{"compound": "HfMnNiZn2Ge4", "space_group": "P-4m2", "method": "r²SCAN", "largest atomic moment [μB]": 3.30, "magnetisation [T]": 0.00, "size of the spin polarisation at Fermi level [%]": 0.00, "lead of parallel spins over the best other order [meV per magnetic atom]": -78}
{"compound": "NiTa2O6", "space_group": "P42/mnm", "method": "r²SCAN", "largest atomic moment [μB]": 1.66, "magnetisation [T]": 0.00, "lead of parallel spins over the best other order [meV per magnetic atom]": -7, "lab value": "ordered moment 1.6 μB (for Ni, 1.5 K, neutron powder diffraction)"}
{"compound": "TiVN2", "space_group": "I41/amd", "method": "r²SCAN", "shear modulus [GPa]": 184, "Young's modulus [GPa]": 451}
{"compound": "LaAuPb", "space_group": "F-43m", "method": "r²SCAN", "density [g/cm³]": 10.30, "cohesive energy [eV/atom]": 4.27, "states at Fermi level [per eV per atom]": 0.009}
{"compound": "Ta3N4", "space_group": "I-43d", "system": "(111) surface", "method": "r²SCAN", "remark": "perhaps lowered by a distortion", "surface energy [J/m²]": 0.32}
{"compound": "Ni2Pd6Te", "space_group": "C2/m", "method": "r²SCAN", "volume [Å³ per atom]": 14.9}
{"compound": "Sr3Fe2Sc2As2O5", "space_group": "I4/mmm", "method": "r²SCAN", "largest atomic moment [μB]": 2.95, "magnetisation [T]": 0.00, "lead of parallel spins over the best other order [meV per magnetic atom]": -332.2}
{"compound": "LaCr7V6O18", "space_group": "R3", "method": "HSE06", "computed band gap [eV]": 1.99}